[MACE-MPA-0 (machine-learned potential)] tetragonal FeCu2PtNi4 (P4mm): B_0 = 189 GPa
[DFT (PBEsol)] tetragonal SnAu3 (I4/mmm): B_0 = 128 GPa
[DFT (PBE)] hexagonal Ta2WN3 (P-62m): B_0 = 314 GPa
[GFN1-xTB (tight binding)] GaAs: B_0 = 56 GPa; vs observed: bulk modulus 74.8 GPa (single crystal, 300 K, from single-crystal elastic constants)
[GFN1-xTB (tight binding)] trigonal PbGe5C6 (P3m1): B_0 = 151 GPa
[MEAM (force field)] orthorhombic Fe3CoNi8 (Pmmm): B_0 = 189 GPa
[DFT (PBEsol)] cubic CsKNiF6 (F-43m): B_0 = 20 GPa
[AM05] cubic In4Sb3P (P-43m): B_0 = 45 GPa
[PET-OMat-S (machine-learned potential)] tetragonal CoRhAl2 (P4/mmm): B_0 = 180 GPa
[DFT (PBE)] monoclinic Pb3Ge5 (Cm): B_0 = 40 GPa
[Stillinger-Weber (force field)] trigonal Cd7ZnSe8 (P3m1): B_0 = 55 GPa
[DFT (PBEsol)] monoclinic RbMg4ScAs4 (P2/m): B_0 = 51 GPa
[rSCAN] Mo (Im-3m): B_0 = 275 GPa; vs observed: bulk modulus 272.5 GPa (300 K)
[rVV10] cubic TaMo3C4 (Pm-3m): B_0 = 313 GPa
[PET-OMat-S (machine-learned potential)] rhombohedral Hf2Ti2N3 (R3m): B_0 = 202 GPa
[SevenNet-0 (machine-learned potential)] TiMo2SnSe8 (C2/m): B_0 = 36 GPa
[PET-MAD-S 1.6 (machine-learned potential)] hexagonal NaAgAs (P63/mmc): B_0 = 55 GPa
[Stillinger-Weber (force field)] trigonal HgCd3S2Se2 (P3m1): B_0 = 59 GPa
[PET-OMat-S (machine-learned potential)] orthorhombic VSnS4 (Cmmm): B_0 = 77 GPa
[r²SCAN+rVV10] YN (P63/mmc), started as NiAs type: B_0 = 160 GPa
[DFT-LDA] RbAlO2 (Fd-3m), on the lattice of CsAlO2: B_0 = 91 GPa
[PET-OMat-S (machine-learned potential)] tetragonal ScSr2VO6 (P4/mmm): B_0 = 141 GPa
[SevenNet-0 (machine-learned potential)] monoclinic Zn5Se2Te3 (Cm): B_0 = 47 GPa
[EAM (force field)] B2 TiCo (Pm-3m): B_0 = 129 GPa; vs observed: bulk modulus 154 GPa
[rigid-ion Morse (force field)] MnZn2O3 (Cm): B_0 = 127 GPa
[MACE-MPA-0 (machine-learned potential)] cubic KLaZr2O6 (Fm-3m): B_0 = 164 GPa
[r2SCAN meta-GGA] tetragonal HfZrCN (P4/mmm): B_0 = 261 GPa
[PET-OMat-S (machine-learned potential)] rhombohedral Sc2GaAlN4 (R3m): B_0 = 203 GPa
[PET-OMAD-S (machine-learned potential)] In4GaBSb6 (Cm): B_0 = 48 GPa
[MACE-MPA-0 (machine-learned potential)] cubic AsSe (Fm-3m), at the lattice parameters of AsTe: B_0 = 30 GPa
[PET-MAD-S 1.6 (machine-learned potential)] cubic RuNiAl2 (Fm-3m): B_0 = 185 GPa
[DFT (PBE)] cubic LiPtIn2 (Fm-3m): B_0 = 83 GPa